Calculated properties

crystal, space group, case, functional, remark, result, lab value
(010)-oriented Bi4SeTe5 surface, C2/m, 8.7 Å thick, DFT-LDA, doubtful: it includes the strain energy of another functional's geometry, specific surface energy 0.45 J m⁻², -
GaAlGe, F-43m, "(110) surface, 6.6 Å film", r2SCAN meta-GGA, -, specific surface energy 0.67 J m⁻², -
GaOSr3, Pm-3m, -, GGA-PBEsol, -, Poisson's ratio (Hill) 0.277; polycrystalline longitudinal elastic wave velocity vl 4.040 km/s; transverse acoustic velocity vT in polycrystalline form 2.244 km/s; θD^el 251.1 K, -
GeLi2Se4Zr, P2/m, -, MACE-MPA-0 (machine-learned potential), -, G_Hill 24.71 GPa; Young's modulus (Voigt–Reuss–Hill average) 61.86 GPa; Poisson's ratio (Hill) 0.252, -
BiCrS3, P-1, "bismuth-site tin, 1 out of 6", PBEsol+DMFT, -, maximum long-time d-shell magnetic moment in the paramagnetic phase 3.184 Bohr magnetons; highest instantaneous on-site magnetic moment of the d electrons 3.388 Bohr magnetons, -
Sn2AsTe, P-3m1, "Se substituting for Te (site 2 of 2), 1 in 9", rev-vdW-DF2, -, electronic density of states near the Fermi level (within about 0.4 eV) 0.463 states/eV per atom, -
O8SiTi3, P2/m, -, HSE06 hybrid DFT, -, calculated largest energy gap near the Fermi level 3.079 eV; calculated gap between the highest occupied and lowest unoccupied levels 3.079 eV, -
24R-SiC, R3m, "Ge substituting for C (site 3 of 8), 3.12% Ge", HLE17, -, calculated largest energy gap near the Fermi level 0.824 eV; calculated gap between the highest occupied and lowest unoccupied levels 0.824 eV, "undoped SiC (24R, R3m): band gap = 2.73 eV (indirect, exciton energy gap (exciton binding energy not added), low temperature, optical absorption and luminescence)"
C7Hf3Ta4, Cm, -, rMS-RPBEl, -, electronic density of states near the Fermi level (within about 0.4 eV) 0.254 states/eV per atom, -
(110)-oriented H6PtSr2 surface, Cmce, 10.2 Å thick, N12-SX, -, calculated E_gap 2.82 eV, -
As2In5P3, R-3m, -, BEEF-vdW, -, calculated E_gap 0.00 eV, "As2In5P3 (alloy, F-43m): band gap = 0.93 eV (film, 4 K, photoluminescence)"
Hf2TiSiC4, P3m1, "(11-20) surface, 6.8 Å film", r2SCAN+D3(BJ)+SOC, -, ionization potential (IP) 3.60 eV, -
Pt3Ag2, P1, "Mg substituting for Ag (site 3 of 4), 1 in 12", GGA-PBEsol, -, electronic density of states near the Fermi level (within about 0.4 eV) 0.808 states/eV per atom, -
BaCaO4Sr2, P4/mmm, -, HSE06 hybrid DFT, -, calculated E_gap 3.85 eV, -
La8PdSn2, C2/m, -, PET-OMat-S (machine-learned potential), -, V/N 32.4 Å^3/atom, -
Al5LaRh, P4/mmm, "neutral lanthanum-on-rhodium antisite, 28-atom cell, μi = μi(pure element)", r2SCAN+SOC, doubtful: it includes the strain energy of another functional's geometry, formation energy 3.89 eV, -
lacunar spinel GeSe8V4, -, -, BLYP, -, electronic density of states near the Fermi level (within about 0.4 eV) 0.442 states/eV per atom; spin polarization near EF -35.36 %; maximum site-projected spin moment 1.138 Bohr magnetons, -
(110)-oriented Co4Mn surface, I4/m, 3.9 Å thick, BEEF-vdW, -, work function φ 4.73 eV, -
EuPd3, -, "(111)-oriented film, t ≈ 7 Å, outermost Eu atoms replaced with Sc", HSE03, -, magnetic moment 0.50 Bohr magnetons per atom, -
Hf2N3Zr2, C2/m, -, HSE06 hybrid DFT, -, calculated E_gap 0.00 eV, -
Ge2NiZr, P4/nmm, "neutral zirconium-on-nickel antisite, 32-atom cell, μi = μi(pure element)", BLYP, doubtful: it includes the strain energy of another functional's geometry, formation energy 1.25 eV, -
Ag5Al6, C2/m, "(001) surface, 13.3 Å film", HSE06 hybrid DFT, -, calculated E_gap 0.00 eV, -
MgLa12In3, P4/mmm, "neutral La vacancy (site 1 of 5), 32-atom cell", HISS, -, electronic density of states near the Fermi level (within about 0.4 eV) 0.919 states/eV per atom, -
(10-11)-oriented Ag4Au surface, R-3m, 9.9 Å thick, r2SCAN meta-GGA, -, electronic density of states near the Fermi level (within about 0.2 eV) 0.249 states/eV per atom, -